First-principles data

Formula, Symmetry, Case, observed, Theory, Remark, Result
V2PdAuNi8, "P-4m2, No. 115", -, -, MACE-MPA-0 (machine-learned potential), -, elastic constant C44 99.95 GPa; ν (Hill average) 0.315; isotropic aggregate V_P 5.806 km s⁻¹; polycrystalline transverse sound velocity 3.016 km s⁻¹; θ_D from elastic constants 434.8 K
La2Pd3CuIn4, "P-4m2, No. 115", -, -, vdW-DF-cx, doubtful: it includes the strain energy of another functional's geometry, formation enthalpy -0.5 eV atom⁻¹
Ba2PBr, "R-3m, No. 166", -, -, r2SCAN, -, elastic constant C33 40.63 GPa; elastic constant C44 18.11 GPa; ν (Hill average) 0.260; isotropic aggregate V_P 3.478 km s⁻¹; polycrystalline transverse sound velocity 1.981 km s⁻¹; θ_D from elastic constants 195.7 K
MnN, I4/mmm, +2% biaxial strain in the (001) plane, -, PBEsol, -, V/N 9 Å3/atom
N, "P2_1, No. 4", at 4 GPa, "N2 (Pa-3): optical gap = 8.5 eV (film, 6 K, VUV absorption)", r2SCAN+D3(BJ), -, calculated E_g 6.7 eV
Sc6C, "P-31m, No. 162", -, -, r2SCAN+SOC, -, formation enthalpy -0.2 eV atom⁻¹
PdTa2Ge2, C2/m, -, -, r2SCAN, -, average Pd-site bond length (4 nearest neighbors) 2.453 Å
WMoS3Te, -, "2D sheet, +1.6% biaxial strain in its plane", -, PBEsol, doubtful, ionization potential 5.8 eV
Mg2LaSmCu4, "P-6m2, No. 187", +0.5% uniaxial strain along [0001], -, HSE06, -, density of states N(E) averaged over approximately E_F ± 0.2 eV 0.520 states/eV per atom; near-E_F spin polarization 18.41 %; largest atomic spin magnetic moment 5.710 μB
Mg2YSbO6, "R3, No. 146", -, -, PBEsol, doubtful, harmonic average of the effective mass of holes over crystal directions 3.285 m₀
La5SbBi4, "I4/m, No. 87", +2% uniaxial strain along [001], -, r2SCAN, -, V/N 37 Å3/atom
PtIn2SnO6, R3, -, -, MS1, -, density of states N(E) averaged over approximately E_F ± 0.2 eV 0.354 states/eV per atom
Mg4SiGeO8, "F-43m, No. 216", -, -, HSE12s, -, calculated minimum direct band gap 6.420 eV
BeZnSeTe, "Pmm2, No. 25", "-3% biaxial strain in the (010) plane, other dimensions held", -, evGW@r2SCAN, -, calculated E_g 2.6 eV
L12 PtCo3, -, -, -, r2SCAN+SOC, -, density of states N(E) averaged over approximately E_F ± 0.2 eV 0.807 states/eV per atom; largest atomic spin magnetic moment 2.037 μB; maximum absolute local orbital moment 0.073 μB
TaAsP, "P2/c, No. 13", +1.6% uniaxial strain along [010], -, PBEsol, -, total energy per atom referenced to zero strain 2.829 meV/atom; σ_uniaxial (tensile > 0) 3.602 GPa
SbSeBr, "P6_3mc, No. 186", on the lattice of SbSeCl, -, rev-vdW-DF2, -, G_Hill 17.96 GPa; isotropic Young's modulus in the Voigt–Reuss–Hill (VRH) scheme 46.66 GPa; elastic constant C11 64.49 GPa; elastic constant C12 31.02 GPa; elastic constant C13 26.65 GPa
C4H3ClN2, P21/c, -, -, rVV10, -, formation enthalpy 0.0 eV atom⁻¹
ScPtCuAl, "F-43m, No. 216", -, -, r2SCAN, -, theoretical density 8.928 g/cm^3; average nearest-neighbor distance 2.713 Å; unit cell dimension a 6.265 Å; average Al-site bond length (8 nearest neighbors) 2.713 Å
RbIF6, "R-3m, No. 166", -, -, PBEsol, -, V/N 18 Å3/atom
C2H6Cl5SeTa, "Cmc2_1, No. 36", -1% biaxial strain in the (001) plane, -, PET-OMat-S+D3(BJ) (machine-learned potential), -, V/N 17 Å3/atom
TiTaIrCo5, "Pmm2, No. 25", -, -, HSE06, -, density of states N(E) averaged over approximately E_F ± 0.2 eV 0.261 states/eV per atom
CaLiGa3, "I-4m2, No. 119", "-4.5% uniaxial strain along [100], other dimensions held", -, r2SCAN, -, density of states N(E) averaged over approximately E_F ± 0.2 eV 0.333 states/eV per atom; total energy per atom referenced to zero strain 12.78 meV/atom; σ_uniaxial (tensile > 0) -4.610 GPa
Sc2NiAlO6, "R3, No. 146", -, -, LDA+U, -, largest atomic spin magnetic moment 2.132 μB